First-principles data

Q: What does GGA-PBEsol give for SrMnIn$_3$ [Pm-3m] (-1% [001] uniaxial strain)?
A: The atomic volume is 25.5 Å³/atom.

Task: estimate the non-SCC DFTB (tight binding) result for high cristobalite (SiO$_2$).
Answer: atomic volume 16.2 Å³/atom
Measurements on it find a volume of 15.04 Å³/atom (diffraction).

Task: estimate the GGA-PBEsol result for Mg$_4$RhPd$_2$Ag [R-3m] (+3% biaxial strain parallel to (0001)).
Answer: atomic volume 16.5 Å³/atom

Task: estimate the PBEsol+D3(BJ) result for CdI2-type SiS2 [P-3m1].
Answer: atomic volume 16.9 Å³/atom
In experiments on SiS2 (I-42d), the volume is 21.34 Å³/atom (diffraction).

Q: What does SevenNet-l3i5 (machine-learned potential) give for Co$_3$N [P6$_3$22] (-0.5% biaxial strain parallel to (11-20))?
A: The atomic volume is 9.8 Å³/atom.

Task: estimate the PET-OMat-S (machine-learned potential) result for Pt$_3$PdFe$_4$ [P4mm].
Answer: atomic volume 13.9 Å³/atom

Q: What does HSE give for Sn$_2$GeSeTe$_2$ [P3m1] (-1% biaxial strain parallel to (0001))?
A: The atomic volume is 29.0 Å³/atom.

Q: What does Stillinger-Weber (force field) give for Cd$_4$S$_2$SeTe [P-4m2]?
A: The atomic volume is 27.6 Å³/atom.

Task: estimate the PET-OMAD-S (machine-learned potential) result for ordered Ta$_{0.5}$Nb$_{0.5}$C [P-6m2] (at p = 5 GPa).
Answer: atomic volume 10.7 Å³/atom

Task: estimate the r2SCAN+D3(BJ) result for Zr3TiTe8 [R-3m] (at 1 GPa).
Answer: atomic volume 29.9 Å³/atom

Q: What does r²SCAN give for Hf$_2$Ni$_3$Si$_4$ [P-3m1]?
A: The atomic volume is 15.1 Å³/atom.

Task: estimate the SevenNet-0+D3(BJ) (machine-learned potential) result for Li5HCl4 [I4/mmm].
Answer: atomic volume 14.9 Å³/atom

Task: estimate the mBEEF result for rock-salt CdS.
Answer: atomic volume 20.7 Å³/atom
Experiment gives CdS (F-43m) a volume of 24.81 Å³/atom (diffraction).

Task: estimate the rev-vdW-DF2 result for Ta$_2$Pt$_3$S$_6$Se$_4$ [P3m1].
Answer: atomic volume 20.2 Å³/atom

Task: estimate the PET-MAD-S 1.6+D3(BJ) (machine-learned potential) result for MgBeSnPbAs$_4$ [C2].
Answer: atomic volume 25.1 Å³/atom

Task: estimate the BEEF-vdW result for GaAl$_3$P$_2$As$_2$ [C2].
Answer: atomic volume 22.3 Å³/atom

Task: estimate the LAK result for SrHfP$_2$O$_8$ [P-3m1].
Answer: atomic volume 13.9 Å³/atom

Task: estimate the GGA-PBEsol result for CaRuPb$_2$O$_6$ [R-3] (ordered, space group R-3, 57% unlike pairs) (remark: doubtful).
Answer: atomic volume 13.5 Å³/atom

Q: What does PET-OMat-S (machine-learned potential) give for Sn3Ge3Se5Te [P4mm] (-0.8% biaxial strain in the (001) plane)?
A: The atomic volume is 26.2 Å³/atom.

Task: estimate the LDA result for Pt$_3$CuAl$_2$ [P3m1].
Answer: atomic volume 14.1 Å³/atom

Task: estimate the PET-MAD-S 1.6+D3(BJ) (machine-learned potential) result for AgLi$_2$IrH$_6$ [P-3m1] (-1% biaxial strain parallel to (0001)).
Answer: atomic volume 9.8 Å³/atom

Task: estimate the GGA-PBEsol result for Ca$_2$BiI [R-3m].
Answer: atomic volume 34.4 Å³/atom

Task: estimate the PET-OMat-S (machine-learned potential) result for Ga$_4$Al$_4$Sb$_5$As$_3$ [P3m1].
Answer: atomic volume 27.6 Å³/atom

Task: estimate the r²SCAN result for Be2Mg5ZnS8 [C2].
Answer: atomic volume 19.9 Å³/atom